Simulation summary

When famatinite-type Cu3SbSe4 is calculated with r²SCAN (remark: without LO-TO splitting), the top optical phonon is 206 cm-1.
When InS (C2/m) is calculated with r²SCAN+rVV10 (remark: without LO-TO splitting), the top optical phonon is 302 cm-1. In the lab, InS (Pnnm) shows a highest zone-centre phonon of 317.6 cm⁻¹ (single crystal, 300 K, Raman scattering).
When NaYO2 (C2/c) is calculated with r²SCAN (remark: without LO-TO splitting), the top optical phonon is 555 cm-1.
We ran r²SCAN on Pt7Cu (Fm-3m) (remark: without LO-TO splitting) and found that its top optical phonon is 206 cm-1.
When La2AgAlTe5 (Cmc21) is calculated with r²SCAN+rVV10 (remark: without LO-TO splitting), the top optical phonon is 355 cm-1.
When Cu2HgSiTe2S2 (C2) is calculated with r²SCAN (remark: without LO-TO splitting), the top optical phonon is 467 cm-1.
When Mn2(SO4)(OH)2 (C2/c) is calculated with r²SCAN+U (remark: without LO-TO splitting), the top optical phonon is 3652 cm-1.
We ran r²SCAN on SrGa2O4 (P21) (remark: without LO-TO splitting) and found that its top optical phonon is 790 cm-1.